{"formula": "SnThSe3", "sg": "P21/m", "xc": "MACE-MPA-0 (machine-learned potential)", "volume [Å³ per atom]": 28.8}
{"formula": "In5Cu3Ag2", "sg": "P3m1", "xc": "PET-OMat-S (machine-learned potential)", "volume [Å³ per atom]": 20.4}
{"formula": "HfZr2NbS8", "sg": "I4/mmm", "xc": "AM05", "remark": "doubtful: it includes the strain energy of another functional's geometry", "formation enthalpy [eV/atom]": -1.13}
{"formula": "Nb2WSi3C6", "sg": "P3m1", "case": "-1% uniaxial strain along [1-100]", "xc": "r²SCAN", "theoretical energy band gap [eV]": 0.00}
{"formula": "PbPtSr", "sg": "P213", "xc": "MACE-MPA-0 (machine-learned potential)", "formation enthalpy [eV/atom]": -0.60}
{"formula": "Mo5Nb2", "sg": "C2/m", "case": "-1.5% equibiaxial strain in (001)", "xc": "PBEsol", "electronic DOS in a window of about ±0.2 eV centered on the Fermi energy [states/eV per atom]": 0.521, "E(ε) − E(0) [meV per atom]": 10.43, "mean in-plane normal stress in the tension-positive convention [GPa]": -7.044}
{"formula": "ordered CdAl0.5In1.5O4", "sg": "R-3m", "xc": "r²SCAN", "formation enthalpy [eV/atom]": -1.92}
{"formula": "Fe3B", "sg": "I-42m", "xc": "r²SCAN", "electronic DOS in a window of about ±0.4 eV centered on the Fermi energy [states/eV per atom]": 0.550, "spin polarisation in the vicinity of the Fermi level [%]": -33.23, "maximum spin magnetic moment on a single atom [Bohr magnetons]": 2.671}
{"formula": "MgInSnBi", "sg": "P4mm", "xc": "BLYP", "volume [Å³ per atom]": 31.0}
{"formula": "diiron silicide", "sg": "P-3m1", "case": "under biaxial strain of +1% in the (0001) plane, other dimensions fixed", "xc": "PBEsol", "net magnetic moment μ [μ_B/atom]": 0.67}
{"formula": "scheelite-type potassium tetraoxotechnetate(VII)", "case": "-0.8% equibiaxial strain in (001)", "lab value": "unstrained KTcO4 (I41/a): volume = 16.99 Å³/atom (diffraction)", "xc": "PET-OMat-S (machine-learned potential)", "volume [Å³ per atom]": 17.9}
{"formula": "ZnN6", "sg": "C2", "case": "-3% equibiaxial strain in (001)", "xc": "DD-r2SCANH", "theoretical lowest direct bandgap [eV]": 6.574}
{"formula": "Zn2Cd5Se2Te5", "sg": "R3m", "xc": "SevenNet-0 (machine-learned potential)", "bulk modulus [GPa]": 37}
{"formula": "CePtSi", "sg": "I41md", "case": "at 3 GPa", "lab value": "CePtSi (I41md) at ambient pressure: band gap = 0 eV (a metal, no gap)", "xc": "HSE06", "theoretical energy band gap [eV]": 0.00}
{"formula": "LuFeNSe", "sg": "P4/mmm", "xc": "r²SCAN", "remark": "not the ground state", "volume [Å³ per atom]": 16.1}
{"formula": "Cu3MoTe4", "sg": "P-43m", "xc": "PBEsol", "electronic DOS in a window of about ±0.2 eV centered on the Fermi energy [states/eV per atom]": 0.772, "isotropic shear modulus μ (Hill approximation) [GPa]": 19.56, "modulus of elasticity (Hill average) [GPa]": 49.89, "c11 [GPa]": 59.01, "c12 [GPa]": 25.97, "c44 [GPa]": 21.90}
{"formula": "BiLa2Te", "sg": "Cmme", "case": "under biaxial strain of +1.5% in the (001) plane, other dimensions fixed", "xc": "optB88-vdW", "electronic DOS in a window of about ±0.4 eV centered on the Fermi energy [states/eV per atom]": 0.603}
{"formula": "BiLuH2O2S2", "sg": "Pm", "case": "cell parameters taken from YLuH2O2S2", "xc": "PBEsol", "electron effective mass [mₑ]": 0.41}
{"formula": "C54 titanium digermanide", "case": "+2% [100] uniaxial strain", "xc": "SevenNet-0 (machine-learned potential)", "E(ε) − E(0) [meV per atom]": 1.465, "uniaxial stress (tension positive) [GPa]": 1.466}
{"formula": "Li2TeF6", "sg": "P312", "xc": "PBEsol", "total energy with respect to the P-31m configuration with 67% unlike-atom pairs [meV per atom]": 54.31}
{"formula": "Sn4AgAuPdCo", "sg": "Cm", "xc": "PBEsol", "average Pd-site bond length (8 nearest neighbors) [Å]": 2.718}
{"formula": "bcc vanadium metal", "case": "+2.25% [111] uniaxial strain", "xc": "MACE-MPA-0 (machine-learned potential)", "E(ε) − E(0) [meV per atom]": 0.484, "uniaxial stress (tension positive) [GPa]": 0.591}
{"formula": "Co2Mg2Si", "sg": "P4/mbm", "case": "cell parameters taken from Mg2Co2Ge", "xc": "PBEsol", "electronic DOS in a window of about ±0.2 eV centered on the Fermi energy [states/eV per atom]": 0.762, "isotropic shear modulus μ (Hill approximation) [GPa]": 55.87, "modulus of elasticity (Hill average) [GPa]": 141.1, "c11 [GPa]": 176.2, "c12 [GPa]": 103.8, "c13 [GPa]": 45.26}
{"formula": "Hg2MgS3", "sg": "Cc", "case": "-1.2% [010] uniaxial strain", "xc": "CAM-B3LYP", "theoretical energy band gap [eV]": 4.21}
{"formula": "Sn2VTiS8", "sg": "P-3m1", "xc": "LDA", "net magnetic moment μ [μ_B/atom]": 0.08}
{"formula": "orthorhombic silicon(IV) sulfide", "case": "-1.5% equibiaxial strain in (010)", "xc": "rev-vdW-DF2", "E_onset (α = 10 μm⁻¹) [eV]": 3.866, "reflectance at 589 nm [%]": 17.06, "optical constant n at 589 nm": 2.407, "k at 589 nm": 0.000, "optical constant n at 193 nm": 2.900, "k at 193 nm": 1.546}
{"formula": "silicon(IV) oxide", "sg": "P21/c", "lab value": "SiO2 (amorphous): electron mass = 0.5 m_e (film, tunnelling effective mass, thermally grown thin oxide, Fowler-Nordheim tunnelling)", "xc": "PBEsol", "electron effective mass [mₑ]": 0.51}
{"formula": "Pd2LaBaP2", "sg": "P-3m1", "xc": "r²SCAN", "cell parameter a [Å]": 4.243, "lattice constant c [Å]": 8.756, "mass per unit volume [g/cm^3]": 6.702, "mean NN distance [Å]": 2.722, "minimum first-shell distance around Ba [Å]": 3.378, "maximum distance from Ba to its first-shell neighbors [Å]": 3.423}
{"formula": "Ba3SrGe2O6", "sg": "P-3m1", "xc": "SevenNet-0 (machine-learned potential)", "volume [Å³ per atom]": 19.5}
{"formula": "ordered Mo0.5W0.5Si2", "sg": "P4/nmm", "case": "+2% equibiaxial strain in (001)", "xc": "WC", "electronic DOS in a window of about ±0.4 eV centered on the Fermi energy [states/eV per atom]": 0.116}
{"formula": "Ni3PtFe3Mn", "sg": "P-4m2", "xc": "PET-OMat-S (machine-learned potential)", "bulk modulus [GPa]": 228}
{"formula": "In3MgLa4", "sg": "R-3m", "xc": "HSE06", "electronic DOS in a window of about ±0.2 eV centered on the Fermi energy [states/eV per atom]": 0.505}